## ordered Sc0.5Al0.5N in P3m1, under uniaxial strain of -3.6% in the [11-20] direction
PBEsol results
static permittivity: 11.4

## Zr2PbSrO6 in P4/mmm
SevenNet-0 (machine-learned potential) results
volume: 14.8 Å³ per atom

## half-Heusler BiNiY
SevenNet-0 (machine-learned potential) results
energy of formation: -0.70 eV per atom

## Ni9Pt2Pd in P4/mmm
LDA results
density of states within about 0.4 eV of the Fermi level: 1.585 states/eV per atom
spin polarisation near the Fermi level: -57.30 %
largest spin moment on one atom: 0.707 μB

## 1T-TiSSe in P3m1
MACE-MPA-0 (machine-learned potential) results
remark: doubtful: it includes the strain energy of another functional's geometry
energy of formation: -1.19 eV per atom

## ordered In0.8Ga0.2P in Cm
LDA results
energy of formation: -0.25 eV per atom

## 6H-silicon carbide in P6_3mc, ε_biax = +1.6% in the (0001) plane
GW (G0W0@PBE) results
calculated smallest direct gap: 4.035 eV
lab value: unstrained SiC (3C, F-43m): smallest direct gap 6.0 eV (298 K)

## ordered In0.5Ga0.5As in P3m1
r2SCAN results
remark: without LO-TO splitting
top optical phonon: 247 cm⁻¹

## Ti3Sn in Pm-3m
PET-OMat-S (machine-learned potential) results
lowest optical phonon at the zone centre (negative if imaginary): 141.2 cm⁻¹

## TiWO4 in P2_1/c
PBE results
lattice constant a: 5.616 Å
lattice constant b: 4.799 Å
lattice constant c: 5.632 Å
density: 7.339 g/cm³
mean distance to the nearest neighbour: 1.990 Å
β of the conventional cell: 118.2 °

## HfTiO4 in Pmn21
PBEsol results
volume: 18.5 Å³ per atom

## BP in P-6m2
LDA results
lowest optical phonon at the zone centre (negative if imaginary): 39.26 cm⁻¹

## Sn3Ag in P-6m2
LDA results
volume: 23.1 Å³ per atom

## CuNaSe in P4/nmm
HSE06 results
calculated smallest direct gap: 1.263 eV

## body-centered cubic molybdenum
r2SCAN results
bulk modulus: 274 GPa
lab value: bulk modulus 260.7 GPa (ultrasonic interferometry)

## Al3Sc2YN6 in C2/m
LDA results
hole mass (harmonic mean over directions): 0.467 m_e